Simulation summary

Q: What does LDA give for Sn2Ge2Se3Te [Pmmm] (remark: doubtful: it includes the strain energy of another functional's geometry)?
A: The heat of formation is -0.17 eV per atom.

Task: estimate the LDA result for AlBN2 [P-62m] (remark: doubtful: it includes the strain energy of another functional's geometry).
Answer: heat of formation -1.15 eV per atom

Q: What does r2SCAN give for HgSn2ZnSe4 [P4/nmm] (remark: doubtful)?
A: The electronic density of states near the Fermi level (within about 0.4 eV) is 0.274 states/eV per atom.

Task: estimate the r2SCAN+rVV10 result for half-Heusler YNiBi [F-43m] ((001) plane strained biaxially by -1.5%) (remark: without LO-TO splitting).
Answer: highest optical phonon frequency at Γ 196 cm-1

Q: What does PBE give for Pb2TiSnO6 [Amm2] (+3.6% [010]/[001] shear strain) (remark: doubtful: the cells may differ in a second way, such as a distortion that only some of them made, so their differences needn't come from the stated change)?
A: The directionally averaged hole effective mass (harmonic mean) is 0.808 m_e.

Task: estimate the PBEsol result for AgIn [P-3m1].
Answer: mean atomic volume 20.5 Å³ per atom

Task: estimate the LDA result for a 2D slab of GeSSe (in the HfSSe lattice) (remark: doubtful).
Answer: IP 6.40 eV

Q: What does SevenNet-l3i5 (machine-learned potential) give for Ni7Ru [Im-3m]?
A: The softest optical mode frequency at q = 0 (negative if unstable) is -91.01 cm-1.

Q: What does MACE-MPA-0+D3(BJ) (machine-learned potential) give for Li4TeSeO8 [Amm2] ((001) plane strained biaxially by +1.5%)?
A: The mean atomic volume is 11.6 Å³ per atom.

Task: estimate the PBE result for NiMnSb [I-4m2] (on the lattice of AuMnSb).
Answer: average nearest-neighbour interatomic distance 2.787 angstrom and avg. NN distance at the Ni site (8 neighbors) 2.787 angstrom

Task: estimate the rSCAN result for ZrTiN2 [R-3m] (remark: doubtful: it includes the strain energy of another functional's geometry).
Answer: heat of formation -1.90 eV per atom

Task: estimate the PBEsol result for Cr3Fe3Ge2 [Amm2] (+1.5% shear strain between [100] and [010]).
Answer: average nearest-neighbour interatomic distance 2.473 angstrom, shortest center-to-vertex distance in the Cr coordination polyhedron 2.451 angstrom and maximum distance from Cr to its first-shell neighbors 2.670 angstrom

Task: estimate the WC result for CuInOS [Pmm2] (in the NaInOS lattice).
Answer: electronic density of states near the Fermi level (within about 0.2 eV) 0.283 states/eV per atom and avg. Fermi velocity vF 2.550 10⁵ m/s

When Zr2Ag (I4/mmm) is measured, the volume is 21.08 Å³/atom (diffraction).
Q: What does PET-OMAD-S (machine-learned potential) give for Zr2Ag [Cmmm]?
A: The mean atomic volume is 19.9 Å³ per atom.

Task: estimate the PBE0@PBE result for LaP3O9 [C2221].
Answer: calculated bandgap 8.38 eV

Q: What does RPBE give for stannite Cu2ZnSnS4 ((100) plane strained biaxially by +0.8%)?
A: The energy difference ΔE with respect to the unstrained lattice is 0.621 meV/atom and the mean in-plane stress (negative in compression) is 0.577 GPa.

Task: estimate the r2SCAN result for W3ZrSe8 [Pmm2].
Answer: calculated bandgap 0.00 eV

Q: What does r2SCAN give for LaTiAl2O6 [I-42m] (1.5 GPa)?
A: The calculated bandgap is 0.46 eV.

Measurements on GaAs (cubic, F-43m) find a bulk modulus of 75 GPa.
Q: What does PBE give for GaAs [P63/mmc]?
A: The B0 is 71 GPa.

Task: estimate the SevenNet-l3i5 (machine-learned potential) result for K3As5O9 [P31m].
Answer: mean atomic volume 20.9 Å³ per atom

Task: estimate the r2SCAN result for ZrNbCN [P4/mmm].
Answer: unit-cell parameter a 3.236 angstrom, lattice parameter c 4.498 angstrom, D_calc 7.408 g/cc and average nearest-neighbour interatomic distance 2.249 angstrom

Q: What does rigid-ion Morse (force field) give for cubic BaSnO3 [Pm-3m] ((110) plane strained biaxially by +1.2%)?
A: The softest optical mode frequency at q = 0 (negative if unstable) is 132.2 cm-1.

Task: estimate the EAM (force field) result for Fe4Co3Ni [Pmm2].
Answer: B0 147 GPa

Task: estimate the Stillinger-Weber (force field) result for CdHgSe2 [R3m].
Answer: mean atomic volume 27.9 Å³ per atom

Q: What does PBEsol give for ScAl2N3 [Cm]?
A: The D_calc is 3.425 g/cc, the average nearest-neighbour interatomic distance is 1.916 angstrom, the unit-cell parameter a is 11.26 angstrom, the lattice parameter b is 3.253 angstrom, the lattice parameter c is 7.534 angstrom and the conventional unit cell angle β is 98.00 degrees.

Q: What does PW91 give for NbW3 [Cmmm] ((001) plane strained biaxially by +1.5%)?
A: The mean atomic volume is 16.9 Å³ per atom.

Q: What does r2SCAN give for MoRe3S4Te4 [R3m] ((0001) plane strained biaxially by +3%)?
A: The electronic density of states near the Fermi level (within about 0.4 eV) is 0.264 states/eV per atom.

Q: What does PBEsol give for LiAgAuSn [F-43m] (remark: without LO-TO splitting)?
A: The highest optical phonon frequency at Γ is 290 cm-1.

In experiments on unstrained Ca4Sb2O (I4/mmm), a = 4.677 Å.
Task: estimate the PBEsol result for anti-K2NiF4-type Ca4Sb2O ((001) plane strained biaxially by +0.8%).
Answer: unit-cell parameter a 4.686 angstrom, lattice parameter c 16.06 angstrom, D_calc 3.953 g/cc, average nearest-neighbour interatomic distance 2.659 angstrom, shortest center-to-vertex distance in the Sb coordination polyhedron 3.154 angstrom and maximum distance from Sb to its first-shell neighbors 3.338 angstrom

Task: estimate the CHGNet 0.3.0 (machine-learned potential) result for a 2D slab of InSe (remark: without LO-TO splitting).
Answer: highest optical phonon frequency at Γ 166 cm-1

Task: estimate the MACE-MPA-0 (machine-learned potential) result for KYSn2O6 [P4/mmm].
Answer: B0 153 GPa

Q: What does PBE give for Sc3InN4 [C2/m] (remark: without LO-TO splitting)?
A: The highest optical phonon frequency at Γ is 596 cm-1.